Simulation summary

Formula	Symmetry	Case	experiment	Functional	Remark	Result
β-Ga₂O₃	-	(1 0 0)-oriented surface, 18.2 Å thick film	-	revPBE+D3(BJ)	-	surface energy 0.94 J/m2
RuRh	C2/m	-	-	PET-MAD-S 1.6 (machine-learned potential)	-	volume 13.6 Å³/atom
Al₆As₂PSb₃	Cm	(0 1 0)-oriented surface, 12.5 Å thick film	-	DFT (PBEsol)	-	surface energy 0.62 J/m2
RuAl₂	I4/mmm	(1 1 0)-oriented surface, 13.4 Å thick film	-	DFT (r2SCAN)	-	surface energy 1.94 J/m2
CaCu₂O₂	I4₁/amd	-	-	DFT (r2SCAN)	-	hole mass (harmonic mean over directions) 0.620 m_e
Ca₄BiAs	I4mm	nickel replacing arsenic, site fraction 1/5	-	DFT (r2SCAN)	-	net spin moment of the cell 1 μB; largest spin moment on one atom 0.193 μB
TiVGe₄	F222	(1 1 0)-oriented surface, 4.3 Å thick film	-	DFT (LDA)	doubtful: it includes the strain energy of another functional's geometry	surface energy 1.30 J/m2
ordered W₀.₅Mo₀.₅SSe	Cm	neutral tungsten-on-molybdenum antisite (next to 5 S and 1 Se), supercell of 24 atoms	W0.5Mo0.5SSe (alloy, P63/mmc): optical gap = 1.74 eV (nanostructure, UV-Vis absorbance)	HSE06@PBE	-	calculated widest gap near the Fermi level 1.223 eV; calculated gap between filled and empty levels 1.223 eV
ThCr2Si2-type LaPd₂As₂	-	-	-	DFT (r2SCAN)	-	density of states within about 0.4 eV of the Fermi level 0.313 states/eV per atom
WMoSe4	P-6m2	Re substituting for Mo, 1 in 4	Mo0.5W0.5Se2 (monolayer, P63/mmc): optical gap = 1.57 eV (monolayer, 300 K, photoluminescence)	hybrid DFT (HSE06)	-	calculated widest gap near the Fermi level 0.655 eV; calculated gap between filled and empty levels 0.000 eV; largest spin moment on one atom 0.400 μB
zinc-blende CdSe	F4̄3m	(1 1 0)-oriented surface, 10.9 Å thick film	bulk CdSe (sphalerite, F-43m): band gap = 1.7 eV (300 K, direct)	HSE06@PBE	-	calculated band gap 1.95 eV
HfZr2N3	I4/mmm	(110) surface, 6.9 Å film	-	PET-OMAD-S (machine-learned potential)	-	surface energy 1.42 J/m2
ordered ZrNCl₀.₅Br₀.₅	R3m	-	-	DFT (LDA)	-	calculated smallest direct gap 2.015 eV
PdNiSi₂	P2₁/m	-	-	DFT (PBE)	-	volume 13.7 Å³/atom
NaI	Fm-3m	Te substituting for I, 12.5% Te	undoped NaI (Fm-3m): band gap = 5.8 eV	DFT (PBE)	-	calculated widest gap near the Fermi level 2.940 eV; calculated gap between filled and empty levels 0.000 eV
orthorhombic MgSiN₂	-	(0 1 0)-oriented surface, 6.5 Å thick film	-	rev-vdW-DF2	-	ionization energy 5.66 eV
NbWS₂Te₂	P6̄m2	neutral tungsten-on-tellurium antisite, supercell of 24 atoms	-	rev-vdW-DF2	-	density of states within about 0.4 eV of the Fermi level 0.345 states/eV per atom
1T-VTe₂	P3̄m1	ultrathin sheet, number of layers: 1	-	DFT (LDA)	-	density of states within about 0.2 eV of the Fermi level 0.732 states/eV per atom; spin polarisation near the Fermi level -15.03 %; largest spin moment on one atom 0.657 μB
GeC	C2	gallium replacing germanium (site 1 of 3), site fraction 1/15	-	DFT (PBE)	-	density of states within about 0.4 eV of the Fermi level 0.260 states/eV per atom
Ni₃In₂Sb₂	C2/m	(0 0 1)-oriented surface, 15.4 Å thick film	-	DFT (r2SCAN)	-	density of states within about 0.2 eV of the Fermi level 0.536 states/eV per atom
Mn₂AlAs	P2₁	silicon replacing aluminum, x_Si = 25%	-	DFT (PBE)	-	lattice constant a 4.702 Å; lattice constant b 4.703 Å; lattice constant c 4.767 Å; mean distance from the doped site to its 13 nearest neighbours 2.694 Å; change in volume per atom -1.621 %
Al₃GaSb₃Bi	Pmm2	-	-	PBE+D3(BJ)	-	mean electron mass 0.12 m_e
ε-Hf₃N₂	-	neutral nitrogen vacancy, supercell size: 35 atoms, chemical potential limit: N-rich	-	PET-OMat-S (machine-learned potential)	-	defect formation energy 3.77 eV
Pt₄Tl₂Bi₃I₃	Cm	ultrathin sheet, number of layers: 1	-	r²SCAN+D3(BJ)	-	calculated band gap 1.44 eV
ordered AlP₀.₅As₀.₅	Cm	(0 1 0)-oriented surface, 7.9 Å thick film	-	DFT (PBE)	-	electron affinity 4.28 eV
GaSb-I	-	(1 1 0)-oriented surface, 8.8 Å thick film	electron affinity = 4.06 eV (single crystal, (110) face, photoelectric threshold minus gap)	revPBE	-	electron affinity 3.90 eV
ordered Hf₀.₅Zr₀.₅C	P4/mmm	(1 1 0)-oriented surface, 9.4 Å thick film	-	DFT (PBE)	-	mean distance to the nearest neighbour 2.287 Å; distance between the film's outermost nuclei 7.039 Å; shortest distance between two atoms 2.221 Å
ordered InSe₀.₂₅S₀.₇₅	Pm	-	-	DFT (PBE)	-	volume 26.8 Å³/atom
ordered Ga₀.₇₅Al₀.₂₅As₀.₂₅Sb₀.₇₅	P3m1	-	-	LDA (VWN)	-	density of states within about 0.4 eV of the Fermi level 0.062 states/eV per atom
Al2B2P3N	P-6m2	-	-	DFT (r2SCAN)	-	mean electron mass 0.30 m_e
ZrTa₂C₃	P3̄m1	neutral zirconium vacancy, 24-atom cell, μi = μi(pure element)	-	DFT (LDA)	doubtful: it includes the strain energy of another functional's geometry	defect formation energy 6.85 eV
half-Heusler YAuPb	-	(1 1 0)-oriented surface, 4.8 Å thick film	-	DFT (r2SCAN)	-	calculated smallest direct gap 0.518 eV